Computed values

PBEsol gives the point defect Bi_Sn in SnSi5 in I-4m2 (on 1 of 5 sublattice sites) a unit-cell edge length a of 3.961 Å, a unit cell dimension c of 17.02 Å, a mean distance between the dopant and its 4 nearest neighbours of 2.653 Å and a change in average atomic volume of 0.399 %.
PBEsol gives VHfSe4 in P21/c a unit-cell edge length a of 6.680 Å, a length of lattice vector b of 6.421 Å, a unit cell dimension c of 6.598 Å, a density of 7.079 g/cm³, an average nearest-neighbor distance ⟨d_NN⟩ of 2.490 Å and an angle β between the conventional lattice vectors a and c of 115.3 deg.
PBEsol gives GaInSb2 in C222 a unit-cell edge length a of 3.165 Å, a length of lattice vector b of 23.69 Å, a unit cell dimension c of 7.942 Å, a density of 7.163 g/cm³, an average nearest-neighbor distance ⟨d_NN⟩ of 2.876 Å and an average distance between In and its 6 nearest neighbours of 3.040 Å.
PBE+D3(BJ) gives the point defect Te_S (site 3 of 4) in W3NbS8 in Pmm2 (on 1 of 16 sublattice sites) a unit-cell edge length a of 3.195 Å, a length of lattice vector b of 12.32 Å, a unit cell dimension c of 5.548 Å, a mean distance between the dopant and its 3 nearest neighbours of 2.743 Å and a change in average atomic volume of 3.251 %.
PBEsol gives Al substituting for Ni (site 4 of 4) in RuNiSi in Pm (1 in 8) a unit-cell edge length a of 5.027 Å, a length of lattice vector b of 3.830 Å, a unit cell dimension c of 7.476 Å, a mean distance between the dopant and its 13 nearest neighbours of 2.651 Å and a change in average atomic volume of 1.373 %.
PBEsol predicts that Ni2FeMn in I-4m2 (remark: not the ground state) has a unit-cell edge length a of 3.471 Å, a unit cell dimension c of 6.809 Å, a density of 9.238 g/cm³, an average nearest-neighbor distance ⟨d_NN⟩ of 2.431 Å and a shortest interatomic distance d_min of 2.431 Å.
PBE gives the point defect Ge_Sb (site 2 of 2) in Sb2FeGaO6 in R3 (on 1 of 6 sublattice sites) a unit-cell edge length a of 5.605 Å, a unit cell dimension c of 14.39 Å, a mean distance between the dopant and its 3 nearest neighbours of 1.900 Å and a change in average atomic volume of -2.483 %.
PBEsol predicts that the point defect I_Te in ZnHg3Te4 in P-43m (on 1 of 16 sublattice sites) has a unit-cell edge length a of 6.442 Å, a mean distance between the dopant and its 4 nearest neighbours of 3.065 Å and a change in average atomic volume of 1.837 %.
PBE gives LaPtGe in I41md a unit-cell edge length a of 4.303 Å, a unit cell dimension c of 15.11 Å, a density of 9.653 g/cm³, an average nearest-neighbor distance ⟨d_NN⟩ of 2.757 Å and a shortest interatomic distance d_min of 2.497 Å. Experiment gives it a = 4.266, c = 14.965 Å (tetragonal LaPtSi-type, ordered ternary variant of alpha-ThSi2, 300 K, powder XRD).
PBE+D3(BJ) predicts that In2SbBi in P4mm has a unit-cell edge length a of 4.892 Å, a unit cell dimension c of 14.27 Å, a density of 8.173 g/cm³, an average nearest-neighbor distance ⟨d_NN⟩ of 3.068 Å and an average interlayer distance d of 14.27 Å.
PBEsol predicts that Ge3Si3N8 in Pm has a unit-cell edge length a of 7.817 Å, a length of lattice vector b of 2.995 Å and a unit cell dimension c of 7.848 Å.
PBE+D3(BJ) predicts that the point defect N_O (site 1 of 3) in CrO3 in Ama2 (4.17% N-doped) has a unit-cell edge length a of 5.767 Å, a length of lattice vector b of 8.464 Å, a unit cell dimension c of 4.741 Å, a mean separation between the doped site and its nearest neighbour (NN) of 1.618 Å and a change in average atomic volume of -0.748 %.